First-principles data

Calculations on HfGe2SiO8 (Pmmm) with DFT (r2SCAN) yield a mean atomic volume of 9.9 Å3/atom.
Calculations on TaSiC2 (R3m) with MACE-MPA-0 (machine-learned potential) yield a mean atomic volume of 12.4 Å3/atom.
With MACE-MPA-0 (machine-learned potential), we obtain for Ba2LaTaO6 (R-3) a mean atomic volume of 16.6 Å3/atom.
With SCAN, we obtain for YF3 (Pm-3m) a mean atomic volume of 20.5 Å3/atom. Measurements on YF3 (Pnma) find a volume of 11.96 Å³/atom (diffraction).